Simulation summary

[EV93] Cu5 Fe1 (Cmmm, #65): calculated band gap = 0.00 eV
[GGA-PBEsol] Bi1 Sc1 (Pm-3m, #221): volume = 24.7 Å³/atom
[r2SCAN+rVV10] C1 S2 (Pa-3, #205): energy relative to the Cmce structure = 1386 meV/atom
[PBEsol+DMFT] C6H23N3NiO7S (P-1, #2): largest lasting moment of a d shell in the paramagnet = 1.863 μB, largest instantaneous moment of a d shell = 1.900 μB
[GGA-PBEsol] Hf4 In1 Pd4 Sb2 Tl1 (I-4, #82) (remark: doubtful): electron effective mass = 0.47 m_e
[r2SCAN+rVV10] S6 Ti1 Zr2 (P-31c, #163): hole mass (harmonic mean over directions) = 0.698 m_e, energy relative to the P-31m order with 67% unlike pairs = -0.317 meV/atom
[GGA-PBEsol] Ta3Ag (Pm-3n): density of states within about 0.2 eV of the Fermi level = 1.428 states/eV per atom
[evGW@r2SCAN] Na2CO3 (P63/mmc), -1% biaxial strain in the (0001) plane: calculated smallest direct gap = 7.211 eV
[GGA-PBEsol] Nb2O5 (Pmma), +1% biaxial strain in the (001) plane: volume = 12.5 Å³/atom [measured: unstrained Nb2O5 (C2/c): volume = 11.91 Å³/atom (diffraction)]
[r2SCAN+D3(BJ)] C10H10F6IN2P (C2/m) (remark: doubtful): hole mass (harmonic mean over directions) = 1.663 m_e
[optPBE-vdW] Ga1 Nb1 Pt1 (P-62m, #189): density of states within about 0.2 eV of the Fermi level = 0.693 states/eV per atom
[GGA-PBEsol] Co5 Ni1 Pd4 (P3m1, #156): lattice constant a = 2.614 Å, lattice constant c = 20.78 Å, density = 10.52 g/cm³, mean distance to the nearest neighbour = 2.504 Å, shortest distance from Ni to its first shell of neighbours = 2.428 Å, longest distance from Ni to its first shell of neighbours = 2.614 Å
[MACE-MPA-0 (machine-learned potential)] Au2 Ni1 (C2/m, #12) (remark: without LO-TO splitting): highest zone-center phonon = 198 cm-1
[r²SCAN] hexagonal CdS, shear strain of +4.5% between the [0001] and [11-20] directions: energy relative to the unstrained cell = 2.364 meV/atom, shear stress = 0.658 GPa
[rev-vdW-DF2] Mo1 Se4 Te2 W2 (P3m1, #156), biaxially strained by +0.75% in the (0001) plane: volume = 23.1 Å³/atom
[PET-OMAD-S+D3(BJ) (machine-learned potential)] C30H18 (P2_1/c, #14), under 2 GPa: volume = 7.9 Å³/atom [measured: C30H18 (P21/c) at ambient pressure: volume = 9.30 Å³/atom (100 K, diffraction)]
[PET-OMat-S (machine-learned potential)] Hg1 S1 (R3m, #160): shear modulus (Hill average) = 16.25 GPa, Young's modulus (Hill average) = 43.87 GPa, elastic constant C11 = 71.96 GPa, elastic constant C12 = 40.23 GPa, elastic constant C13 = 32.93 GPa, elastic constant C33 = 82.81 GPa
[PET-OMat-S+D3(BJ) (machine-learned potential)] C4 Fe1 N6 (P4_2/mnm, #136): bulk modulus = 71 GPa
[r2SCAN+D3(BJ)] C18H10Cl2O2Te2 (P2_1/c, #14): electron effective mass = 3.03 m_e
[HSE] TiRhAgAl (I-4m2): volume = 15.2 Å³/atom
[DFT-LDA] Ga1 Rh1 (P2_13, #198), biaxially strained by +2% in the (001) plane: calculated band gap = 0.00 eV
[GGA-PBEsol] C2 Ge1 P1 Ti4 (P-6m2, #187), uniaxial strain ε = -0.5% along [11-20]: density of states within about 0.2 eV of the Fermi level = 0.384 states/eV per atom, energy relative to the unstrained cell = 0.265 meV/atom, uniaxial stress, positive in tension = -1.352 GPa
[GW (G₀W₀@PBE)] Ca1 O6 Pb2 Ti1 (P4mm, #99): calculated band gap = 1.41 eV
[revTPSS] alpha-USrO4: hole mass (harmonic mean over directions) = 1.434 m_e